With r2SCAN+D3(BJ)-ATM, we obtain for 27H-carborundum (P3m1) (ε_biax = +0.5% in the (0001) plane) an energy difference ΔE with respect to the unstrained lattice of 1.002 meV per atom and a half-trace of the in-plane stress tensor (compression negative) of 3.102 GPa.

Calculations on CaSbO3 (C2/m) with DFT-LDA yield a mean atomic volume of 13.4 Å³/atom.

Calculations on KLiCd3O4 (Cm) (lattice parameters set to KLiZn3O4 values) with DFT (PBEsol) yield a calculated direct gap E_g,dir of 0.707 eV.

Calculations on HfO3 (Cmcm) with r2SCAN+D3(BJ) (remark: doubtful) yield a harmonic average of the effective mass of holes over crystal directions of 3.363 m0.

With PET-OMat-S (machine-learned potential), we obtain for Mo2PdNiSi2 (F-43m) a formation energy per atom of 0.15 eV per atom.

With optB88-vdW, we obtain for WCu7 (Fm-3m) a calculated E_g of 0.00 eV.

With PBEsol+U, we obtain for ordered Zr0.5Ti0.5O2 (I41md) a mean atomic volume of 11.6 Å³/atom.

Calculations on Mg4Pd3In (P4/mmm) with DFT (PBEsol) yield a formation energy per atom of -0.56 eV per atom.

With DFT (PBEsol), we obtain for Ag2Al (Cmmm) (-0.5% uniaxial strain parallel to [010]) a N(E) within ~0.2 eV of E_F of 0.259 states/eV per atom.

Calculations on InGaAl2BSb5 (Cm) with DFT (PBEsol) (remark: doubtful: the gap is so narrow that the bands may be crossed or inverted) yield a calculated direct gap E_g,dir of 0.024 eV.

With DFT (PBEsol), we obtain for Ti5CoSi2 (P-4m2) a N(E) within ~0.2 eV of E_F of 1.245 states/eV per atom, a G_VRH of 57.63 GPa, a Hill Young's modulus E_H of 153.7 GPa, a C11 of 242.4 GPa, a C12 of 116.7 GPa and a C13 of 84.94 GPa.

With r2SCAN meta-GGA, we obtain for RaAg2SiS4 (I222) a CBM effective mass of 0.28 m0.

Calculations on K2CaZrSe4 (P2/m) with HSEsol yield a calculated E_g of 1.52 eV.

With r2SCAN+D3(BJ), we obtain for GaSeS (P-1) a compression modulus of 33 GPa.

With BEEF-vdW, we obtain for UAu2Si2 (P4/nmm) (remark: not the ground state) a N(E) within ~0.2 eV of E_F of 1.245 states/eV per atom, a spin polarization near E_F of 73.22 % and a maximum local spin moment of 2.612 μ_B. Measurements on UAu2Si2 (I4/mmm) find an ordered moment of 0.9 μB (for U, give or take 0.1, in an up-up-down pattern of equal moments, at 2 K, by neutron diffraction and magnetisation, on a single crystal).

With DFT-LDA, we obtain for Fe2Co2Al (R-3m) a N(E) within ~0.2 eV of E_F of 0.615 states/eV per atom, a spin polarization near E_F of -22.36 %, a G_VRH of 105.8 GPa, a Hill Young's modulus E_H of 273.2 GPa, a C11 of 415.7 GPa and a C12 of 147.6 GPa.

Calculations on BaBiSe3 (P-1) with r2SCAN meta-GGA (remark: doubtful: it includes the strain energy of another functional's geometry) yield a formation energy per atom of -1.03 eV per atom.

Calculations on 1T-HfSe2 (P-3m1) (-1.5% uniaxial strain along [0001]) with DFT-LDA yield an energy difference ΔE with respect to the unstrained lattice of 1.216 meV per atom and a σ_uniaxial (tensile > 0) of -0.802 GPa.

Calculations on MgAu4In2 (I4/mmm) with PET-MAD-S 1.6 (machine-learned potential) yield a formation energy per atom of -0.22 eV per atom.

Calculations on In2Ge2O5 (P-3m1) with SG4 yield a strong-absorption onset (α = 10 μm⁻¹) of 1.528 eV, a reflectance at 589 nm of 29.67 %, a real part of the complex refractive index at 589 nm of 3.239, an Im(ñ) at 589 nm of 0.674, a real part of the complex refractive index at 193 nm of 1.545 and an Im(ñ) at 193 nm of 1.392.

With r2SCAN meta-GGA, we obtain for MnNiV2O7 (C2) (-4.5% uniaxial strain parallel to [001]) (remark: not the ground state) a lattice constant a of 6.535 angstrom, a lattice parameter b of 8.671 angstrom, a lattice parameter c of 4.752 angstrom, a ρ_calc of 4.143 g/cm3, an avg. NN distance r_NN of 1.767 angstrom and a distance from nickel to the closest atom in its first coordination shell of 2.036 angstrom.

Calculations on FePt6Pd (I4/mmm) with DFT (PBEsol) yield a formation energy per atom of -0.10 eV per atom.

Calculations on Sb3AuO6 (P2/m) with HSE06 hybrid DFT yield a calculated direct gap E_g,dir of 1.780 eV.

With r2SCAN meta-GGA, we obtain for LaFeC2 (Cc) a mean atomic volume of 13.9 Å³/atom.

Calculations on ZnV2O4 (R3m) (spins ferromagnetic) with DFT (PBEsol) yield a mean atomic volume of 10.4 Å³/atom. Experiment gives ZnV2O4 (Fd-3m) a volume of 10.62 Å³/atom (diffraction).

Calculations on K2AgF3 (P-3m1) with PET-MAD-S 1.6+D3(BJ) (machine-learned potential) yield a formation energy per atom of -2.36 eV per atom.

Calculations on BaCaPb (Pnma) with r2SCAN meta-GGA yield a maximum first-shell bond length around barium of 4.690 angstrom.

With PBEsol+DMFT, we obtain for TaNbMo2 (Pmmm) (-1% biaxial strain in the (010) plane) a maximum dynamically screened moment of a d shell in the paramagnetic state of 0.058 μ_B, a max. d-shell μ_inst of 1.753 μ_B and a m*/m_band of 1.070.

With PBEsol+DMFT, we obtain for TiMn2Te6 (C2/m) (under +4.5% shear between [010] and [001]) a maximum dynamically screened moment of a d shell in the paramagnetic state of 2.901 μ_B and a max. d-shell μ_inst of 3.179 μ_B.

With vdW-DF-cx, we obtain for SrMoS4 (I41/amd) a CBM effective mass of 0.55 m0.

Calculations on In5BAs6 (Pm) (ε_biax = +1% in the (001) plane) with DFT (PBEsol) yield an energy difference ΔE with respect to the unstrained lattice of 1.580 meV per atom and a half-trace of the in-plane stress tensor (compression negative) of 1.169 GPa.

Calculations on C4H12I4N2 (P-1) (at 1.5 GPa) with HSE06 hybrid DFT yield a maximum first-shell bond length around carbon of 1.090 angstrom and a volumetric change of -14.51 %.